Calculated properties

| Formula | Space group | System | Functional | Remark | Result | observed |
|---|---|---|---|---|---|---|
| triclinic C₂₂H₁₈CuN₂O₁₈Yb₂ | #2 | - | r2SCAN+rVV10 | - | 1L electron affinity 4.98 eV; net moment μ_net of the free-standing layer 1 μB per formula unit; monolayer thickness between outermost atomic centers 8.37 Å; bulk interlayer spacing 7.21 Å; shortest interlayer contact 2.26 Å | - |
| tetragonal Nb₄VSi₃ | #140 | (110) face, outermost layer V₂Si₂, subsurface 2 Nb | DFT (r2SCAN) | - | work function φ 4.57 eV | - |
| orthorhombic PtOF₂ | #29 | oxygen self-interstitial (Oᵢ), chemical potentials set by the host's decomposition products | r2SCAN+rVV10 with HSE06 band edges | - | midgap formation energy 2.96 eV | - |
| monoclinic TeOF₂ | #4 | (100) face, outermost layer half a plane of F, subsurface Te | DFT (r2SCAN) | - | azimuthally averaged tensile surface stress 0.1 N/m | - |
| cubic Au₄Al | #198 | (100) face, outermost layer Au, subsurface Au, Au and Al | DFT (r2SCAN) | - | azimuthally averaged tensile surface stress 0.0 N/m | - |
| Mg2Si2As3P | C2 | Si vacancy | r2SCAN with HSE06 band edges | further charges may be stable | (2+/+) double donor level above the valence band 0.53 eV; (2+/+) double donor level below the conduction band 1.31 eV; (+/0) donor level above the valence band 0.61 eV; (+/0) donor level below the conduction band 1.23 eV; (0/2-) transition level above the valence band 1.64 eV; (0/2-) transition level below the conduction band 0.20 eV | - |
| Zn2(AsO4)(OH) | P-1 | As and Zn on each other's sites, charge: 0 | DFT (r2SCAN) | - | energy required to interchange two atoms on nearby lattice sites 3.81 eV | - |
| monoclinic SnSbSe₂Br | #11 | - | r2SCAN+rVV10 | - | volume per atom 30.0 A^3/atom | - |
| tetragonal LaBiCu₂O₂S₂ | #99 | sulfur-site nitrogen (N_S), 1a site, fractional coordinates 0, 0, 0.51, growth limit where the defect forms most readily | r2SCAN with HSE06 band edges | - | midgap formation energy 3.22 eV | - |
| LaNiZn | P-62m | (11-21) surface, ending in half a plane of Zn over 2 Ni | DFT (r2SCAN) | - | work function φ 3.05 eV | - |
| hexagonal InTaS₂ | #187 | (101̄3) face, outermost layer Ta, subsurface InS₂ and, on the other side, outermost layer InS₂, subsurface Ta | DFT (r2SCAN) | - | mean specific surface energy 0.73 J m-2; azimuthally averaged mean surface stress (tensile > 0) -0.1 N/m | - |
| monoclinic C₈H₁₆FeN₄Na₂O₄S₂ | #14 | (100) face, outermost layer half a plane of Na, subsurface 2 H, from the bulk band edges | hybrid DFT (HSE06) | - | electron affinity (EA) 1.03 eV | - |
| MgAgAs-type ErPtSb | - | (311) face, outermost layer Er, subsurface Sb, from the bulk band edges | DFT (r2SCAN) | 4f levels left out | E_vac − E_VBM 2.86 eV | - |
| tetragonal SnO | - | sodium–gallium defect pair (Na_Sn–Ga_Sn) | DFT (r2SCAN) | - | metastable (0/-) acceptor level above the valence band 0.19 eV; metastable (-/2-) double acceptor level above the valence band 0.19 eV | - |
| wurtzite GaN | - | zinc–oxygen defect pair (Zn_Ga–O_N) | DFT (r2SCAN) | - | minimum computed energy of the pair at 3.23 Å relative to the pair at its shortest separation (total charge 0) 0.43 eV; minimum computed energy of the pair at 3.73 Å relative to the pair at its shortest separation (total charge 0) 0.48 eV; minimum computed energy of the pair at 3.74 Å relative to the pair at its shortest separation (total charge 0) 0.48 eV; minimum computed energy of the pair at 4.54 Å relative to the pair at its shortest separation (total charge 0) 0.48 eV | - |
| BN | - | Zn migration by the interstitial mechanism, zinc-blende, charge 0 | RPA+ on r2SCAN's orbitals | At the highest saddle the closed shell isn't the lowest electronic state; this method missed its lab check | migration barrier in all three dimensions 4.38 eV | - |
| rhombohedral Ba₄PtO₆ | #167 | (011̄2) face, outermost layer half a plane of Ba, subsurface O | DFT (r2SCAN) | The ionisation energy lies outside the usual range, so it may be wrong | surface energy γ 0.91 J m-2 | - |
| monoclinic Ca₅Au₂ | #15 | (001) face, outermost layer CaAu, subsurface Ca | DFT (r2SCAN) | - | azimuthally averaged tensile surface stress 0.3 N/m | - |
| monoclinic Sc₂GeTe₄ | #12 | scandium-site magnesium (Mg_Sc), in the growth limit that most favours this defect | r2SCAN+rVV10 with HSE06 band edges | - | formation energy E_f of the defect with charge 0 for a Fermi level at the top of the valence band 0.41 eV; formation energy E_f of the defect with charge -1 for a Fermi level at the top of the valence band 0.41 eV | - |
| SrIn3 | P63/mmc | (0001) surface, ending in SrIn3 over SrIn3 | DFT (r2SCAN) | - | outward displacement of the outermost Sr atoms relative to the slab centre -0.06 Å; outward displacement of the outermost In atoms relative to the slab centre -0.07 Å | - |
| CoPdO₂ delafossite | - | (0001) face, outermost layer O, subsurface Co | r2SCAN+U | - | work function φ 8.40 eV | work function 7.8 eV (single crystal, (0001) face, scanning tunnelling microscopy) |
| Y4Ga2O9 | P21/c | Mg on Y's site, site 4e at 0.27 0.1 0.8 | r2SCAN with HSE06 band edges | - | N_unpaired (q = +2) 1; N_unpaired (q = +1) 0.00; N_unpaired (q = 0) 1; N_unpaired (q = -1) 0.00 | - |
| Lu2BiO2 | I4/mmm | (001) surface, ending in Bi over Lu | DFT (r2SCAN) | - | work function φ 4.90 eV | - |
| Th2Se5 | Pbcn | interstitial H | r2SCAN with HSE06 band edges | - | ZPL position for electron capture by a center of charge 0 0.84 eV; relaxation energy for electron capture in charge state 0 0.90 eV | - |